DFT results

* Al2 Cd1 Co3 (P4/mmm): HISS density of states within about 0.2 eV of the Fermi level 0.189 states/eV per atom
* Cu2 Mg1 Sc3 (P4/mmm), on the lattice of MgSc3Ru2: AM05 density of states within about 0.2 eV of the Fermi level 0.764 states/eV per atom
* Ge1 Si1 (R3), at 5 GPa: GFN1-xTB (tight binding) density of states within about 0.2 eV of the Fermi level 0.122 states/eV per atom
* Cu2VTeS3 (Cm), +1.5% biaxial strain in the (001) plane: revTPSS density of states within about 0.2 eV of the Fermi level 0.543 states/eV per atom
* Hg2SeTe (Pmmn), on the lattice of Sn2SeTe: HSE06 (remark: doubtful) density of states within about 0.2 eV of the Fermi level 0.467 states/eV per atom
* Cu5 Si1 (P-62m), -3% uniaxial strain along [11-20], other dimensions held: HSE06 density of states within about 0.2 eV of the Fermi level 0.225 states/eV per atom, energy relative to the unstrained cell 5.935 meV/atom, uniaxial stress, positive in tension -5.298 GPa
* Hf4 Sc1 Ti1 (Amm2), +2.4% biaxial strain in the (100) plane, other dimensions held: WC density of states within about 0.2 eV of the Fermi level 0.815 states/eV per atom
* Au2 Mg1 Si2 Sr1 (P-3m1): LDA density of states within about 0.2 eV of the Fermi level 0.350 states/eV per atom
* Pt1 S1 Sn1 Te3 (P3m1), -0.5% uniaxial strain along [11-20]: r²SCAN+D3(BJ) density of states within about 0.2 eV of the Fermi level 0.338 states/eV per atom, energy relative to the unstrained cell 0.088 meV/atom, uniaxial stress, positive in tension -0.268 GPa
* Al2 Ga1 Zr1 (I4/mmm), at 15 GPa: HSE06 density of states within about 0.2 eV of the Fermi level 0.242 states/eV per atom, mean Fermi velocity 8.185 10⁵ m/s
* Al2 Ga1 Ge1 (R3m): rev-vdW-DF2 density of states within about 0.2 eV of the Fermi level 0.285 states/eV per atom, mean Fermi velocity 9.935 10⁵ m/s
* Au1 Cu1 In4 (P4/mmm): r²SCAN+SOC density of states within about 0.2 eV of the Fermi level 0.327 states/eV per atom
* BaPt2Li4 (I4/mmm), on the lattice of BaPt2Au4: PBEsol density of states within about 0.2 eV of the Fermi level 0.606 states/eV per atom
* Ag1 Cu1 Sc1 Y1 (P4mm): SCAN+rVV10 density of states within about 0.2 eV of the Fermi level 0.597 states/eV per atom, mean Fermi velocity 4.678 10⁵ m/s
* Mo2SSe2Te (P3m1): HISS+SOC density of states within about 0.2 eV of the Fermi level 0.254 states/eV per atom
* anti-CdCl2-type Y2C: HSE06 density of states within about 0.2 eV of the Fermi level 0.463 states/eV per atom, mean Fermi velocity 3.972 10⁵ m/s
* C2 Ge3 Nb1 Si4 (Imm2): HISS density of states within about 0.2 eV of the Fermi level 0.299 states/eV per atom
* Al1 Cu1 Ir1 Pd1 (F-43m), +1% uniaxial strain along [110], other dimensions held: GAM density of states within about 0.2 eV of the Fermi level 0.385 states/eV per atom, mean Fermi velocity 5.274 10⁵ m/s, energy relative to the unstrained cell 1.200 meV/atom, uniaxial stress, positive in tension 3.111 GPa
* Mg1 Sc2 Sn1 (P4/mmm): r²SCAN density of states within about 0.2 eV of the Fermi level 1.003 states/eV per atom, mean Fermi velocity 2.789 10⁵ m/s, shear modulus (Hill average) 41.29 GPa, Young's modulus (Hill average) 102.8 GPa, elastic constant C11 117.8 GPa, elastic constant C12 25.26 GPa
* Cd2 Ir3 Zr2 (R-3m), +2.4% uniaxial strain along [1-100]: r²SCAN density of states within about 0.2 eV of the Fermi level 0.478 states/eV per atom, energy relative to the unstrained cell 4.899 meV/atom, uniaxial stress, positive in tension 3.360 GPa
* B2 FeSi, at 12 GPa: MS2 density of states within about 0.2 eV of the Fermi level 0.070 states/eV per atom
* C4 Mo2 Si1 Zr1 (P3m1), +0.5% biaxial strain in the (10-10) plane: HSE06 density of states within about 0.2 eV of the Fermi level 0.242 states/eV per atom, energy relative to the unstrained cell 0.569 meV/atom, mean in-plane stress, positive in tension 1.478 GPa
* La3CuGe3 (Imm2), -2% biaxial strain in the (001) plane: r²SCAN density of states within about 0.2 eV of the Fermi level 0.747 states/eV per atom, energy relative to the unstrained cell 8.815 meV/atom, mean in-plane stress, positive in tension -2.939 GPa
* C1 Ti2 (P4_2/mnm), on the lattice of Zr2C: HSE06 density of states within about 0.2 eV of the Fermi level 0.609 states/eV per atom
* 2H-NbS2 (P63/mmc), +4.5% shear strain between [1-100] and [0001]: rVV10 density of states within about 0.2 eV of the Fermi level 0.961 states/eV per atom, energy relative to the unstrained cell 1.715 meV/atom, shear stress 0.583 GPa
* Fe3 Ge2 Pb1 (P-6m2), on the lattice of Fe3Sn2Pb: LDA density of states within about 0.2 eV of the Fermi level 0.722 states/eV per atom, spin polarisation near the Fermi level -25.89 %, largest spin moment on one atom 2.429 μB
* YScZn2Ga2 (P-3m1): HSE03 density of states within about 0.2 eV of the Fermi level 0.383 states/eV per atom
* AlB3P2Sb2 (Cmm2): WC density of states within about 0.2 eV of the Fermi level 0.034 states/eV per atom
* Al1 Au5 Mg1 (P4/mmm): PBEsol density of states within about 0.2 eV of the Fermi level 0.296 states/eV per atom, shear modulus (Hill average) 30.79 GPa, Young's modulus (Hill average) 85.57 GPa, elastic constant C11 164.9 GPa, elastic constant C12 100.4 GPa, elastic constant C13 118.7 GPa
* Au1 Mo1 V2 (P4/nmm): PBEsol+SOC density of states within about 0.2 eV of the Fermi level 0.798 states/eV per atom
* Al2 Ni3 Pd1 Zr2 (P3m1): HISS density of states within about 0.2 eV of the Fermi level 0.484 states/eV per atom
* D03 Fe3Si: r²SCAN density of states within about 0.2 eV of the Fermi level 0.717 states/eV per atom, mean Fermi velocity 4.115 10⁵ m/s, spin polarisation near the Fermi level -42.00 %, largest spin moment on one atom 2.657 μB; vs lab value: ordered moment = 1.2 μB (for Fe)